Computed values

We ran DFT (r2SCAN) on orthorhombic Rh2VTi (Amm2) and found that its volume is 14.1 Å³/atom.

When MgAu4 (I4/m) is calculated with DFT (r2SCAN), the unscreened plasma energy of free electrons is 7.76 eV, the least unscreened plasma energy over polarisations is 7.63 eV, the plasmonic quality −ε1/ε2 at 633 nm is 1.8, the sunlight absorbed by an opaque piece is 23 %, the daylight through a 10 nm film is 42 % and the width of hyperbolic range is 0.00 eV.

We ran DFT (r2SCAN) on tetragonal Pt4NiSr2Sb3 (P-4m2) and found that its resistivity times mean free path along worst axis is 40.3 ×10⁻¹⁶ Ω m² and its spin polarisation of current is 26 %.

When orthorhombic Y2CaTe4 (Imma) is calculated with r²SCAN+rVV10, the energy above hull is 14 meV/atom, the cohesive energy is 4.73 eV/atom, the density is 5.07 g/cm³ and the formation energy with spin-orbit coupling is -1.731 eV/atom.

We ran hybrid DFT (HSE06) on Sr2Ge3O8 (P21/c) and found that its calculated least direct gap is 4.86 eV and its calculated band gap with spin-orbit coupling is 4.86 eV.

We ran DFT (r2SCAN) on cubic RhFe3 (Fm-3m) and found that its states at the Fermi level is 0.28 per eV per atom.

We ran DFT (r2SCAN) on tetragonal Ga4AgCu3Ca2 (P-4m2) and found that its unscreened plasma energy of free electrons is 6.45 eV, its least unscreened plasma energy over polarisations is 5.74 eV, its lowest plasmon is 12.31 eV, its plasmonic quality −ε1/ε2 at 633 nm is 1.3, its sunlight absorbed by an opaque piece is 24 % and its daylight through a 10 nm film is 34 %.

When RbCeBr5 (C2/c) is calculated with r²SCAN+rVV10, the electron mass (along c) is 46 m_e.

We ran DFT (r2SCAN) on Ag3Sc(PO4)2 (C2/m) and found that its electron mass (at 5° from [10−1]) is 0.51 m_e, its electron mass (at 6° from [101]) is 0.63 m_e and its electron mass (along b) is 0.83 m_e.

We ran hybrid DFT (HSE06) on trigonal ScCdAgCl6 (P-31c) and found that its calculated band gap is 4.33 eV.

In the lab, Na (Im-3m) shows a plasma energy of 5.7 eV (Drude fit to optical data). We ran DFT (r2SCAN) on body-centered cubic Na and found that its unscreened plasma energy of free electrons is 6.12 eV, its lowest plasmon is 5.98 eV, its plasmonic quality −ε1/ε2 at 633 nm is 17, its sunlight absorbed by an opaque piece is 4 %, its daylight through a 10 nm film is 82 % and its mean interband ε2 from 800 to 2500 nm is 0.00.

We ran DFT (r2SCAN) on tetragonal PdNi2La2 (P4/mbm) and found that its volume is 20.5 Å³/atom.